Simulation summary

PBEsol gives B1 aluminum nitride (under uniaxial strain of -0.8% in the [111] direction) an energy relative to the unstrained cell of 1.136 meV/atom and a uniaxial stress, positive in tension of -5.380 GPa.
HSE06 predicts that Hf2C (No. 227) has a theoretical band gap of 0.00 eV.
HSE06 gives orthorhombic nickel monosilicide (No. 62) (under biaxial strain of -1% in the (100) plane) a volume of 11.7 Å³/atom. In experiments on unstrained NiSi (Pnma), the volume is 12.10 Å³/atom (diffraction).
PBEsol predicts that BaAu2Sn2 (No. 11) has a lowest optical phonon at the zone centre (negative if imaginary) of 29.31 cm⁻¹.
mBEEF gives RbCd3ZnPAs2 (No. 25) (in the RbMg3ZnPAs2 lattice) a theoretical smallest direct gap of 0.596 eV.
rVV10 predicts that H3F2 (P1) (at 3 GPa) has a lowest optical phonon at the zone centre (negative if imaginary) of 45.90 cm⁻¹.
r2SCAN gives ordered Cd0.25Hg0.75Se0.5Te0.5 (No. 35) an energy of formation of -0.31 eV/atom.
PBEsol gives SrPb2SnO (No. 123) (in the Ba2SrSnO lattice) (remark: doubtful) a density of states within about 0.2 eV of the Fermi level of 0.274 states/eV per atom.
HSE06 predicts that ordered Ta0.25Nb0.75W0.5Mo0.5 (No. 107) has a volume of 16.5 Å³/atom.
PET-MAD-S 1.6 (machine-learned potential) gives ordered Mg0.25Zn0.75Se0.5Te0.5 (No. 156) a bulk modulus of 47 GPa.
HSE06 gives MgGaPO (No. 29) a theoretical band gap of 2.58 eV.
DD-PBE0 predicts that Hf2TiGeO8 (Cmmm) (on the lattice of Hf2SnGeO8) has a theoretical smallest direct gap of 3.434 eV.